formula  space group  case  experimental value  functional  result
TaTiN  P3m1  on the lattice of TiWN  -  PBEsol  bulk resistivity at room temperature 16.8 μΩ-cm
wurtzite ZnO  P63mc  -  volume 11.90 Å³/atom (298 K, diffraction)  SevenNet-l3i5 (machine-learned potential)  volume per atom 12.4 Å^3/atom
B2 AuY  -  -  -  LDA  average DOS within approximately ±0.2 eV of the Fermi level 0.615 states/eV per atom; average Fermi velocity 6.014 10⁵ m/s
rock-salt SiC  Fm-3m  -  SiC (6H, P63mc): band gap 3.02 eV (298 K)  PBEsol  computed bandgap 0.00 eV
B2 CoAl  Pm-3m  at 6 GPa  CoAl (CsCl type, Pm-3m) at ambient pressure: a = 2.86 Å; CoAl (B2, Pm-3m) at ambient pressure: density 6.14 g/cm³ (from lattice parameters)  PBEsol  a 2.795 Å; density ρ 6.533 g/cc; mean nearest-neighbour distance 2.421 Å; shortest Al–neighbor distance in the first coordination shell 2.421 Å; maximum first-shell Al–neighbour separation r_max 2.421 Å; ΔV/V0 -2.803 %
MoHf2C2N  I4mm  -  -  PBEsol  ΔEf -0.99 eV per atom
GaB2P3  I-4m2  -  -  PBEsol  hole conductivity effective mass (directional harmonic mean) 0.249 m_e; Voigt–Reuss–Hill shear modulus 101.0 GPa; VRH Young's modulus 241.7 GPa; elastic stiffness coefficient c11 280.4 GPa; elastic stiffness coefficient c12 34.65 GPa
KH  Fm-3m  -  -  PBEsol  hole conductivity effective mass (directional harmonic mean) 1.090 m_e; Voigt–Reuss–Hill shear modulus 11.17 GPa; VRH Young's modulus 26.79 GPa; elastic stiffness coefficient c11 32.21 GPa; elastic stiffness coefficient c12 6.17 GPa